Simulation summary

| compound | symmetry | functional | volume per atom [Å³ per atom] | experimental value |
|---|---|---|---|---|
| Bi3 Hg1 Li4 | P4/mmm | r2SCAN+rVV10 | 21.9 | - |
| N2 Sr1 Ti1 | P4/nmm | DFT-r2SCAN | 14.6 | - |
| Ca1 Ga1 N1 O1 | Pca2_1 | DFT-HSE06 | 14.0 | - |
| C2 F5 La1 N4 Sr3 | Cm | HSE06+D3 | 14.0 | - |
| Cl3 Cs1 | Pnma | DFT-HSE06 | 36.6 | - |
| Ca1 Fe2 O4 | Pnma | DFT-r2SCAN | 10.6 | - |
| BaTeO3 | P21/m | r2SCAN+rVV10 | 18.3 | volume 18.76 Å³/atom (diffraction) |
| Mg5O2(AsO4)2 | P-1 | r2SCAN+U | 11.9 | - |
| Ga2 N1 V3 | P4_132 | DFT-r2SCAN | 11.8 | - |
| S1 Se3 Sn4 | Pmn2_1 | r2SCAN+rVV10 | 27.1 | - |
| CaBe2Ge2-type PrNi2As2 | - | DFT-r2SCAN | 16.7 | - |
| La4 N2 O1 | R-3m | DFT-r2SCAN | 21.4 | - |
| N4 Sc1 Ta3 | Pm-3m | DFT-r2SCAN | 10.7 | - |
| Be1 Ge1 O4 Pb1 | P6_3 | DFT-r2SCAN | 13.6 | - |
| Ca2 S1 Se2 Zn1 | Cmc2_1 | DFT-HSE06 | 27.9 | - |
| Hf1 Te2 Tl1 | P-3m1 | r2SCAN+rVV10 | 30.0 | - |
| beta-GaS | P6_3/mmc | HSE06+D3 | 20.9 | volume 21.57 Å³/atom (diffraction) |
| Ge1 Rh1 S1 | P2_1/c | DFT-r2SCAN | 16.5 | - |
| Ga2 Ge1 S1 | I-42d | HSEsol | 21.6 | - |
| Ba1 Ge1 | Cmcm | DFT-r2SCAN | 33.1 | volume 32.45 Å³/atom (diffraction) |
| Ba1 In3 Pd1 | Cmcm | r2SCAN+rVV10 | 26.6 | - |
| Bi2 Sn1 Te4 | R-3m | rev-vdW-DF2 | 34.0 | - |
| As2 Ca1 F2 O8 V2 | C2 | r2SCAN+U | 13.0 | - |
| I1 O6 Sc1 Sr1 | P312 | DFT-r2SCAN | 14.5 | - |